Calculations on a Ti₂NbMoC₄(112̄0) slab [R3̄m] (6.1 Å thin film) with DFT (r2SCAN) yield a surface formation energy of 3.28 J m⁻². Calculations on a Ge-for-Si substitution in TaCoSi [Pnma] (1/8 substitution) with hybrid DFT (HSE06) yield a DOS within ~0.4 eV of EF of 0.209 states/eV per atom. Calculations on an InBN₂(110) slab [I4̄2d] (9.5 Å thin film) with hybrid DFT (HSE06) yield a mean distance to the closest neighbouring atom of 1.695 Å, a slab thickness between the outermost nuclei of 8.507 Å and a closest atom–atom distance of 1.456 Å. With SCAN+rVV10, we obtain for a CrMoAs₂(110) slab [Pmc2₁] (14.5 Å thin film) (remark: doubtful) a DOS within ~0.2 eV of EF of 0.541 states/eV per atom, a spin polarization near EF of 38.66 % and a maximum atom-resolved spin moment of 2.721 μB. With r²SCAN+D3(BJ), we obtain for a neutral Al-on-In antisite defect in Zr₂InAl [P4/mmm] (32 atoms per supercell) (remark: doubtful: the average over energy may be far from the value at the Fermi level itself, and can even change the other way) a DOS within ~0.4 eV of EF of 0.623 states/eV per atom. Calculations on a Rh-for-Ge substitution (site 1 of 2) in Pt₂Ge [P31m] (1/9 substitution) with N12 yield a DOS within ~0.4 eV of EF of 0.525 states/eV per atom. With rVV10, we obtain for a sheet of W2Mo3S4Se6 [Cm] (1 layer) a VBM depth below vacuum of 5.57 eV. With optB88-vdW, we obtain for a Rh-for-Os substitution in Li₄OsH₆ [R3̄c] (1/4 substitution) (remark: doubtful: it includes the strain energy of another functional's geometry) a substitution energy of 0.69 eV. With WC, we obtain for an AgCuSb(001) slab [P4/nmm] (12.6 Å thin film) (remark: doubtful: it includes the strain energy of another functional's geometry) a surface formation energy of 0.57 J m⁻². With PET-OMat-S (machine-learned potential), we obtain for a Re-for-Pt substitution in MnP-type platinum silicide (1/16 substitution) a substitution energy of 0.82 eV. Calculations on N substituting for B in Pt3B [P2221] (1 in 8) with hybrid DFT (HSE06) yield a DOS within ~0.4 eV of EF of 0.335 states/eV per atom. With hybrid DFT (HSE06), we obtain for a Ba₂Mg₆Sn₃(101̄0) slab [P6̄2m] (22.7 Å thin film) (remark: doubtful: it includes the strain energy of another functional's geometry) a surface formation energy of 0.55 J m⁻². Calculations on a Fe-for-Mo substitution (next to 6 Mo, 4 Nb and 4 Ti) in Ti₂NbMo₃ [C2] (1/12 substitution) with r²SCAN+rVV10 yield a DOS within ~0.4 eV of EF of 0.869 states/eV per atom. With OFR2, we obtain for Hf4GaSi [I422] a DOS within ~0.4 eV of EF of 0.738 states/eV per atom. With DFT (LDA), we obtain for B20 nickel monosilicide a DOS within ~0.4 eV of EF of 0.344 states/eV per atom. Calculations on a neutral Si-site vacancy (site 1 of 2) in Nb₃WSi₂C₆ [P3m1] (36-atom cell, chemical potentials of the pure elements) with revTPSS (remark: doubtful: it includes the strain energy of another functional's geometry) yield a formation enthalpy of 3.99 eV. Calculations on Yb₂CoNi₃Si₄ [C222] with hybrid DFT (HSE06) (remark: doubtful: it includes the strain energy of another functional's geometry) yield a ΔH_mix relative to YbNi₂Si₂ (I4/mmm) and YbCo₂Si₂ (I4/mmm) of -39.66 meV atom⁻¹. With PBEsol+DMFT, we obtain for half-Heusler TiPtGe [F-43m] a largest long-lived d-shell local moment in the paramagnetic state of 0.000 μB and a largest instantaneous d-shell magnetic moment of 1.574 μB. Calculations on Mg₃La₂Zn₃ [R3m] with BEEF-vdW yield a DOS within ~0.4 eV of EF of 0.478 states/eV per atom. With DFT (r2SCAN), we obtain for a Sb-for-Nb substitution (site 1 of 2) in a sheet of Nb₂Se₃ (1/14 substitution) (remark: doubtful: the cells may differ in a second way, such as a distortion that only some of them made, so their differences needn't come from the stated change) an a-axis length of 3.518 Å, a thickness d from the bottommost to the topmost atom of 7.094 Å and a change in the in-plane area per atom of 3.793 %. Calculations on a hexagonal vanadium disilicide(112̄0) slab (9.8 Å thin film) with PET-MAD-S 1.6 (machine-learned potential) yield a surface formation energy of 2.42 J m⁻². Calculations on Mo₃IrPt₂ [P2/m] with DFT-PBEsol yield an E_form of -0.37 eV atom⁻¹. Calculations on a W-for-Mo substitution in Sn₂Mo₂S₇Te [Cm] (1/6 substitution) with r²SCAN+D3(BJ) (remark: doubtful: it includes the strain energy of another functional's geometry) yield a substitution energy of 0.16 eV. With DFT (r2SCAN), we obtain for Cs₂NH₅ [Cm] a volume per atom of 20.6 Å^3/atom. Calculations on a trirutile-type nickel antimonate(100) slab (4.7 Å thin film) with HISS yield a computed VBM–CBM gap of 3.57 eV. Experimentally, NiSb2O6 (tetragonal trirutile, P42/mnm) has a band gap of 3.2 eV (powder, nanostructure, UV-vis absorption). Calculations on a La₂NiCuGe₂(112̄0) slab [P6̄m2] (4.2 Å thin film) with r²SCAN+rVV10 yield an E_vac − EF of 3.76 eV. Calculations on the (110) surface of Mg3BN3 [P4/mmm] (6.5 Å film) with DFT (LDA) yield a CBM depth below vacuum of 3.57 eV. Calculations on Cs₂KAu₃C₆ [C2/m] with PBEsol+D3 (remark: doubtful: it includes the strain energy of another functional's geometry) yield a ΔH_mix relative to CsAuC₂ (P4/mmm) and KAuC₂ (P4/mmm) of 9.934 meV atom⁻¹. With hybrid DFT (HSE06), we obtain for a Cs₄IrO₄(010) slab [C2/m] (13.3 Å thin film) a computed VBM–CBM gap of 1.89 eV. With r²SCAN+rVV10, we obtain for the (100) surface of Zr3Fe [Cmcm] (6.5 Å film) (remark: doubtful: the cells may be in different spin or electronic states, so their differences needn't come from the stated change) a DOS within ~0.2 eV of EF of 1.004 states/eV per atom. Calculations on an Y₃RhNi(110) slab [P2₁/m] (13.7 Å thin film) with DFT-PBEsol yield a surface formation energy of 1.43 J m⁻². With optB88-vdW, we obtain for a neutral Al-on-Cu antisite in IrCuAl2 [Cmme] (32-atom cell, from the pure elements) (remark: doubtful: it includes the strain energy of another functional's geometry) a formation enthalpy of 1.52 eV.